The (110) surface of Rb2MnCu2Te4 in C2/m (7.6 Å film) was studied in r²SCAN, where its density of electronic states g(E) within roughly 0.2 eV on either side of the Fermi level equals 0.354 states/eV per atom, its spin polarisation in the vicinity of the Fermi level equals 61.79 % and its largest local magnetic moment (spin contribution) equals 3.863 Bohr magnetons.
N on the C site (NC) (site 3 of 3) in Zr₈C₄O₃ in C2/m, #12 (1-in-8 replacement) was studied in r²SCAN, where its cell length a equals 9.264 Å, its b lattice parameter equals 9.316 Å, its cell length c equals 6.538 Å, its average bond length at the dopant site (6 nearest neighbors) equals 2.335 Å and its change in cell volume per atom equals -0.588 %.
Within PBEsol+SOC, a neutral vacancy on the N sublattice (VN) in OsCd₂C₆N₆ in P3̄1m, #162 (30 atoms/cell) is found to have a net μ_spin per cell of 1.004 Bohr magnetons, a largest local magnetic moment (spin contribution) of 0.213 Bohr magnetons and a maximum absolute local orbital moment of 0.008 Bohr magnetons.
Al on the Ga site (AlGa) (site 5 of 6) in InGa₆P₂As₅ in Imm2, #44 (1-in-12 replacement) was studied in r²SCAN, where its calculated largest energy gap near the Fermi level equals 1.047 eV and its calculated gap between the highest occupied and lowest unoccupied levels equals 1.047 eV.
the CsAu₂P (110) surface in Cmcm, #63 (8.7 Å thick layer) was studied in BLYP (remark: doubtful: it includes the strain energy of another functional's geometry), where its E_surf equals 0.4 J m⁻².
The (100) surface of BaGa3Al in I4mm (13.6 Å film) was studied in N12, where its calculated E_g equals 0.0 eV.
Within rev-vdW-DF2, the tetragonal CsO₂ (001) surface (10.7 Å thick layer) is found to have a calculated E_g of 0.0 eV.
RuCo₂Ni₃Al₆ in Pmm2, #25 was studied in r²SCAN, where its density of electronic states g(E) within roughly 0.4 eV on either side of the Fermi level equals 0.337 states/eV per atom and its spin polarisation in the vicinity of the Fermi level equals 14.94 %.
Within r²SCAN, C on the N site (CN) (5-fold site) in Li₄Sr₃Ge₂N₆ in C2/m, #12 (1-in-18 replacement) is found to have an energy of substitution of 3.0 eV.
Within HSE06+D3(BJ), Li on the Sn site (LiSn) (3-fold site) in Sn₃O₄ in P2₁/c, #14 (8.33% Li-doped) is found to have a calculated largest energy gap near the Fermi level of 1.915 eV and a calculated gap between the highest occupied and lowest unoccupied levels of 0.000 eV. Experiment gives Sn3O4 (P21/c) a band gap of 2.61 eV (nanostructure, diffuse reflectance).
Hf substituting for Lu in M'-LuTaO4 in P2/c (1 in 4) was studied in r²SCAN, where its energy of substitution equals 2.2 eV.
Within PET-MAD-S 1.6 (machine-learned potential), the (11-20) surface of NaHS in R3m (11.1 Å film) is found to have an E_surf of 0.3 J m⁻².
The (101) surface of Ca4SnP in P4/mmm (12.3 Å film) was studied in HSE06 (remark: doubtful: it includes the strain energy of another functional's geometry), where its E_surf equals 0.5 J m⁻².
the CdSbSe₂I (110) surface in C2/m, #12 (7.9 Å thick layer) was studied in MGGAC, where its ionisation energy equals 6.7 eV.
The (110) surface of HfZrTi2N4 in P4mm (6.6 Å film) was studied in r²SCAN, where its workfunction equals 2.3 eV.
SnSi₃Ge₄ in Pm, #6 was studied in GAM, where its calculated largest energy gap near the Fermi level equals 0.299 eV and its calculated gap between the highest occupied and lowest unoccupied levels equals 0.299 eV.
Within PBEsol, Y substituting for Zr (next to 10 Ge) in Zr4GaGe7 in C2 (1 in 16) is found to have a density of electronic states g(E) within roughly 0.4 eV on either side of the Fermi level of 0.248 states/eV per atom.
Within r²SCAN+SOC, the Hf₆PdGa₂ (101̄0) surface in P6̄2m, #189 (20.2 Å thick layer) is found to have a workfunction of 4.1 eV.
A neutral vacancy on the Ta sublattice (VTa) (site 1 of 2) in Ta₂NbWSi₈ in P2/m, #10 (24-atom supercell, referenced to the pure elements) was studied in PBEsol, where its defect formation energy equals 4.5 eV.
Within PBEsol, HfZr2SiC4 in P3m1 is found to have a median photon energy of the optical transitions of 3.087 eV.
Within HSE06, LaFeCoB₂ in I4̄m2, #119 is found to have a calculated E_g of 0.0 eV.
Sr₂Bi₃ in Immm, #71 was studied in HSE12s, where its calculated E_g equals 0.0 eV.
The (110) surface of Rh5Ni in P4/mmm (3.8 Å film) was studied in r²SCAN, where its density of electronic states g(E) within roughly 0.2 eV on either side of the Fermi level equals 2.168 states/eV per atom.
Within HSE06, Hf2TiGe2 in P4/mbm is found to have a density of electronic states g(E) within roughly 0.2 eV on either side of the Fermi level of 0.529 states/eV per atom.
Within PBEsol, Ta₈VCr₃Fe₄ in P4/mmm, #123 is found to have an average volume per atom of 14 Å3/atom.
Within r²SCAN, Y4ScAg5 in P4/mmm is found to have an average volume per atom of 23 Å3/atom.
Within r²SCAN, PtNi₃Si₄ in P2₁/m, #11 is found to have an average volume per atom of 13 Å3/atom.
Within SCAN, a slab cut parallel to the (110) plane of CuGaTe₂ (thickness t ≈ 8 Å) is found to have an ionisation energy of 4.8 eV.
Within HSE06, Li2CdSiTe3Se in Cm is found to have a bulk modulus B of 31 GPa.
Y on the Zn site (YZn) (site 2 of 2) in CdZnO₂ in P2, #3 (1-in-6 replacement) was studied in HSE06, where its calculated largest energy gap near the Fermi level equals 1.360 eV and its calculated gap between the highest occupied and lowest unoccupied levels equals 0.000 eV.
A neutral vacancy on the Ru sublattice (VRu) in Ru₂GeSn in P4/mmm, #123 (32 atoms/cell) was studied in HISS, where its density of electronic states g(E) within roughly 0.4 eV on either side of the Fermi level equals 0.188 states/eV per atom.
Within PBEsol, Heusler TiNi2Ga in Fm-3m is found to have a ΔH_f of -0.6 eV/atom. When it is measured, the formation enthalpy is -170 kJ/mol (298 K, direct reaction calorimetry).